First-principles data

vdW-DF-cx run on M'-type YTaO4 finished: mean atomic volume = 12.2 Å³ per atom [observed: volume = 12.21 Å³/atom (diffraction)]
vdW-DF2 run on 1T-PtS2 (P-3m1) finished: mean atomic volume = 21.4 Å³ per atom [observed: volume = 18.26 Å³/atom (diffraction)]
SCAN run on tetragonal Ba4Ga4SnSe12 (P-421c) finished: mean atomic volume = 29.4 Å³ per atom [observed: volume = 28.69 Å³/atom (153 K, diffraction)]
r2SCAN run on beta-SrCN2 finished: mean atomic volume = 17.2 Å³ per atom [observed: volume = 17.12 Å³/atom (293 K, diffraction)]
vdW-DF3-opt2 run on monoclinic KOH (P21/c) finished: mean atomic volume = 13.4 Å³ per atom [observed: volume = 14.04 Å³/atom (diffraction)]
B3LYP run on CsCl-type LaAg finished: mean atomic volume = 29.6 Å³ per atom [observed: volume = 26.58 Å³/atom (diffraction)]
MS2 run on U3Si (I4/mcm) finished: mean atomic volume = 18.1 Å³ per atom [observed: volume = 19.77 Å³/atom (diffraction)]
SCAN run on Tl3VS4 (I-43m) finished: mean atomic volume = 27.1 Å³ per atom [observed: volume = 26.41 Å³/atom (diffraction)]
rev-vdW-DF2 run on tetragonal BaC2 finished: mean atomic volume = 22.6 Å³ per atom
LAK run on ThCr2Si2-type BaPd2As2 finished: mean atomic volume = 22.4 Å³ per atom
PET-OMATPES (a learned potential that was trained on r2SCAN), at its own relaxed structure and not DFT's run on tetragonal Sc2Co (I4/mcm) finished: mean atomic volume = 18.3 Å³ per atom [observed: volume = 19.04 Å³/atom (diffraction)]
vdW-DF-cx run on gillespite I (BaFeSi4O10) finished: mean atomic volume = 14.4 Å³ per atom [observed: volume = 14.19 Å³/atom (diffraction)]